1. Ca6As2Cl3Br3 [Pmmm], under biaxial strain of -3% in the (001) plane: GGA-PBEsol volume per atom 26.2 Å^3/atom
2. Sn3Se2Te [P-3m1], under biaxial strain of -1.5% in the (0001) plane: GGA-PBE volume per atom 28.9 Å^3/atom
3. Pb2ZrTiO6 (PZT 50/50) [I4/m]: GGA-PBE volume per atom 13.4 Å^3/atom
4. MnS (manganese sulfide) [I-4m2], under biaxial strain of -2.25% in the (001) plane: GGA-PBE volume per atom 20.3 Å^3/atom; vs expt.: unstrained MnS (F-43m): volume = 21.95 Å³/atom (diffraction)
5. Ta2NbN3 [P-6]: PET-OMAD-S (machine-learned potential) volume per atom 11.3 Å^3/atom
6. 2H-copper aluminum oxide [P63/mmc]: GGA-PBEsol volume per atom 9.9 Å^3/atom; vs expt.: volume = 9.99 Å³/atom (diffraction)
7. Nb2WTaO8 [Pmmm]: PET-OMat-S (machine-learned potential) (remark: doubtful: it relaxed to a cell whose proportions differ from the given one's by over 8%) volume per atom 12.4 Å^3/atom
8. CsSb2Se6 [Fd-3m]: GGA-PBE volume per atom 34.9 Å^3/atom
9. Li2GeS3 (lithium metathiogermanate) [Cmc21]: r²SCAN volume per atom 20.3 Å^3/atom
10. MnRu4 [R-3m]: revTPSS volume per atom 12.8 Å^3/atom
11. LiFeS2 [C2/m], under biaxial strain of -1.5% in the (001) plane: PET-OMat-S (machine-learned potential) volume per atom 13.9 Å^3/atom
12. W3MoO12 [Pmm2], under biaxial strain of -0.8% in the (001) plane: PET-MAD-S 1.6 (machine-learned potential) volume per atom 13.9 Å^3/atom
13. K2MgHgBr6 [P4/mmm], at 4.5 GPa: GGA-PBE volume per atom 29.6 Å^3/atom
14. PbTiO3 [R3m]: MACE-MPA-0 (machine-learned potential) volume per atom 13.0 Å^3/atom; vs expt.: PbTiO3 (P4mm): volume = 12.63 Å³/atom (diffraction)
15. Rb3CsCl3I [Pm-3m]: GGA-PBE volume per atom 43.6 Å^3/atom
16. AgLiCl2 [R-3m], uniaxial [0001] strain of -1%: GGA-PBEsol volume per atom 18.5 Å^3/atom
17. LaYAl2O6 [P4/mmm]: SevenNet-l3i5 (machine-learned potential) volume per atom 10.7 Å^3/atom
18. MnFeNi6 [P4/mmm], under 2.5 GPa: MEAM (force field) volume per atom 11.1 Å^3/atom
19. BiNiO3 (bismuth nickelate) [R3c], ferromagnetic configuration: LDA volume per atom 10.7 Å^3/atom
20. Co2NiFe [I4/mmm]: GGA-PBEsol volume per atom 10.6 Å^3/atom
21. Sn4S3Se4Te [P3m1], uniaxial [0001] strain of +3%: r2SCAN+D3(BJ) volume per atom 26.4 Å^3/atom
22. In4GaP3Sb2 [R3m]: SevenNet-0 (machine-learned potential) volume per atom 29.0 Å^3/atom
23. Sn2SSe3 [P3m1]: rev-vdW-DF2 volume per atom 26.0 Å^3/atom
24. Hf3ScTi4Si8 [Pm], under biaxial strain of +1.6% in the (001) plane: GGA-PBEsol volume per atom 16.1 Å^3/atom
25. Sr2ZrSnO6 [P4/mbm]: rigid-ion Morse (force field) volume per atom 13.8 Å^3/atom
26. Cs4InNbBr12 [R-3m]: optB88-vdW volume per atom 35.4 Å^3/atom
27. KCrS2 [R-3m], -2.4% biaxial strain in the (0001) plane: GGA-PBEsol volume per atom 19.0 Å^3/atom; vs expt.: unstrained KCrS2 (R-3m): volume = 19.99 Å³/atom (diffraction)
28. Ge3Si [P-6m2], uniaxial [0001] strain of -3%: Tersoff (force field) volume per atom 21.5 Å^3/atom
29. Ti2NbVSi4 [Pmmm]: GGA-PBEsol volume per atom 14.1 Å^3/atom
30. Ag2PbSnSe4 [I-4]: GGA-PBE volume per atom 31.4 Å^3/atom
31. AlBAs2 [I212121], uniaxial [001] strain of -1%: MACE-MPA-0 (machine-learned potential) volume per atom 18.4 Å^3/atom
32. PtInAl [F-43m]: GGA-PBE volume per atom 20.1 Å^3/atom